Within DFT-LDA, NaSbO3 [R3c] (remark: doubtful) is found to have a hole effective mass m$_{h}$* harmonically averaged over directions of 3.705 m0. Within DFT (PBE), MgCd$_{2}$ZnS$_{4}$ [#82] is found to have a hole effective mass m$_{h}$* harmonically averaged over directions of 0.421 m0, a Hill shear modulus of 21.06 GPa, a Hill Young's modulus E$_{H}$ of 56.34 GPa, a single-crystal elastic constant C11 of 74.36 GPa and a single-crystal elastic constant C12 of 49.82 GPa. Ca$_{2}$Mg$_{4}$AsBi$_{3}$ [#8] (uniaxial strain ε = -2.4% along [001]) was studied in SCAN, where its hole effective mass m$_{h}$* harmonically averaged over directions equals 0.142 m0. ThO$_{2}$ [#225] was studied in DFT (PBEsol), where its hole effective mass m$_{h}$* harmonically averaged over directions equals 1.189 m0. Within r2SCAN meta-GGA, a 2D sheet of PbHgSe$_{2}$ (ε$_{biax}$ = +1.5% in plane) is found to have a hole effective mass m$_{h}$* harmonically averaged over directions of 1.019 m0, an E$_{strained}$ − E$_{unstrained}$ of 3.536 meV atom⁻¹ and a mean in-plane stress (σ$_{xx}$ + σ$_{yy}$)/2 (negative in compression) of 0.957 N/m. AuInO$_{3}$ [#15] was studied in DFT (PBE) (remark: doubtful), where its hole effective mass m$_{h}$* harmonically averaged over directions equals 1.831 m0. AgBiI$_{4}$ [#74] (+3% [100]/[001] shear strain) was studied in r2SCAN meta-GGA (remark: doubtful), where its hole effective mass m$_{h}$* harmonically averaged over directions equals 1.209 m0. In$_{3}$GaSe$_{2}$S$_{2}$ [#156] ((0001) in-plane biaxial strain of -1.5%) was studied in PBE+D3(BJ), where its hole effective mass m$_{h}$* harmonically averaged over directions equals 0.334 m0, its E$_{strained}$ − E$_{unstrained}$ equals 3.592 meV atom⁻¹ and its avg. in-plane stress (+ = tension) equals -1.365 GPa. Ca$_{5}$OTe$_{4}$ [#139] was studied in LAK, where its hole effective mass m$_{h}$* harmonically averaged over directions equals 0.392 m0. Within rVV10, 2H-WSe2 [P63/mmc] (-2% biaxial strain in the (0001) plane) (remark: doubtful) is found to have a hole effective mass m$_{h}$* harmonically averaged over directions of 1.015 m0. As measured, WSe2 (monolayer, P63/mmc) has a hole mass of 0.45 m_e (monolayer, temperature dependence of Shubnikov-de Haas oscillation amplitude). CuPt-ordered InAlP2 [R3m] (-2.4% biaxial strain in the (0001) plane) was studied in PW91, where its hole effective mass m$_{h}$* harmonically averaged over directions equals 0.277 m0. Cu$_{4}$InGa$_{3}$O$_{8}$ [#164] ((10-10) in-plane biaxial strain of +1%) was studied in DFT (PBEsol) (remark: doubtful), where its hole effective mass m$_{h}$* harmonically averaged over directions equals 1.747 m0. Within DFT-LDA, Al4Se3S [P3m1] is found to have a hole effective mass m$_{h}$* harmonically averaged over directions of 0.418 m0. Within DFT (PBEsol), Ge2Bi2Se5 [Cm] (remark: doubtful: the gap is so narrow that the bands may be inverted) is found to have a hole effective mass m$_{h}$* harmonically averaged over directions of 0.230 m0. Sr$_{2}$HfGeO$_{6}$ [#225] was studied in r2SCAN meta-GGA, where its hole effective mass m$_{h}$* harmonically averaged over directions equals 1.166 m0. Within PBE+D3(BJ), Al$_{3}$Se$_{2}$S [#8] is found to have a hole effective mass m$_{h}$* harmonically averaged over directions of 0.473 m0.